First-principles data

hafnium tin selenide HfSnSe₄ in P3̄m1, #164, (0001)-plane biaxial strain: -1% by optB88-vdW → computed band gap 0.44 eV
gold molybdenum oxide Au₂Mo₂O₇ in P1̄, #2 by PBE0-1/3 → lowest zone-centre optic mode frequency (negative when imaginary) 35.55 1/cm
lithium manganese copper oxide Li₁₄MnCuO₉ in P3, #143, (0001)-plane biaxial strain: +3% by PBEsol → electronic density of states near the Fermi level (within about 0.4 eV) 0.390 states/eV per atom, spin polarization around the Fermi energy 51.79 %, largest local spin magnetic moment μ_spin 3.243 μ_B, elastic strain energy 6.794 meV atom⁻¹, average in-plane normal stress (+ tensile, − compressive) 4.072 GPa
sodium vanadium nitride NaVN₂ in Fd3̄m, #227 by HSE06 → bulk modulus 119 GPa
molybdenum zirconium vanadium telluride MoZrVTe₆ in Cm, #8 by HSE06 → computed band gap 0.00 eV
In2SnTe in Pmn21 by r2SCAN → formation energy -0.21 eV atom⁻¹
tungsten selenide WSe₂ in P6̄m2, #187, at 4 GPa by rev-vdW-DF2 → directionally averaged hole effective mass (harmonic mean) 1.130 mₑ; vs experiment: WSe2 (single layer, P63/mmc): hole mass = 0.54 m_e (monolayer, film, ARPES)
scandium telluride Sc₂Te₃ in Fddd, #70, [100]–[001] shear strain: +1.2% by HSE06 → computed band gap 0.67 eV
uranium rhenium oxide U₃ReO₁₂ in Im3̄m, #229, (110)-plane biaxial strain: +1.5% by HSE06 (remark: doubtful) → computed band gap 0.48 eV
Pb₇SnS₆Se₂ in C2/m, #12 by HSE06 → computed E_g (direct) 0.674 eV
TiV2SSe5 in P3m1 by r2SCAN+rVV10 → electronic density of states near the Fermi level (within about 0.2 eV) 0.439 states/eV per atom, spin polarization around the Fermi energy 71.38 %, largest local spin magnetic moment μ_spin 1.338 μ_B
B₂Al₂P₃Sb in Cm, #8 by HSE06 → mean bond length between the B site and its 4 nearest neighbours 2.124 angstrom
intermetallic Sc₂Co₃Fe in P6₃/mmc, #194 by PBEsol → magnetic moment per atom 0.67 Bohr magnetons per atom
Na₂ZrSO₆ in R3̄, #148 by HSE06 → mean atomic volume 10.1 Å^3/atom
ZrTiSi3 in Cmmm by PBEsol → Debye temperature (elastic) 509.3 K
intermetallic WRu₅Al₄ in P4/mmm, #123 by r2SCAN → electronic density of states near the Fermi level (within about 0.2 eV) 0.705 states/eV per atom
C₇H₉N in C2/c, #15, at 6 GPa by r2SCAN+D3(BJ) (remark: doubtful: the cell isn't fully relaxed) → mean atomic volume 6.8 Å^3/atom; vs experiment: C7H9N (C2/c) at ambient pressure: volume = 9.41 Å³/atom (150 K, diffraction)
potassium bismuth ruthenium oxide KBiRu₂O₆ in P4/mmm, #123 by PBEsol (remark: without LO-TO splitting) → highest Γ-point phonon frequency 838 1/cm
intermetallic Rh₂Co in C2/m, #12, -0.75% uniaxial deformation along [010] by PBEsol (remark: doubtful) → magnetic moment per atom 0.81 Bohr magnetons per atom
C₁₄H₄Cl₆N₄ in P1̄, #2 by r2SCAN+D3(BJ) → computed band gap 2.21 eV
hafnium niobium tungsten carbide Hf₂NbWC₄ in C2/m, #12 by r2SCAN → formation energy -0.77 eV atom⁻¹
Ag₂HgSnS₂Te₂ in Fmm2, #42 by LDA (remark: doubtful: it includes the strain energy of another functional's geometry) → formation energy -0.15 eV atom⁻¹
LuMn2Sn2 in I4/mmm by r2SCAN (remark: not the ground state) → magnetic moment per atom 1.55 Bohr magnetons per atom
NaInMoF6 in P312 by TASK → electronic density of states near the Fermi level (within about 0.2 eV) 0.682 states/eV per atom, spin polarization around the Fermi energy 100 %, largest local spin magnetic moment μ_spin 1.888 μ_B